Computed values

| crystal | space group | system | method | volume [Å³ per atom] | expt. |
|---|---|---|---|---|---|
| PbSnSe2 | R3m | - | SevenNet-0 (machine-learned potential) | 29.8 | - |
| Pd2Si | I4/mmm, #139 | - | TM | 15.1 | Pd2Si (P-62m): volume = 13.94 Å³/atom (diffraction) |
| KHS | R3m | - | PBEsol | 22.1 | - |
| MoCl6 | P-31m | at 2 GPa | r²SCAN+D3(BJ) | 22.5 | - |
| HgMg3Te4 | P-43m | - | PBEsol | 33.6 | - |
| Ca3Tl3Se2SCl3 | Cm, #8 | - | rVV10 | 29.2 | - |
| Hf4RhZn | P4/mmm, #123 | +2% biaxial strain parallel to (001) | MACE-MPA-0 (machine-learned potential) | 19.5 | - |
| NaCaLaCl6 | P3, #143 | - | r2SCAN | 23.7 | - |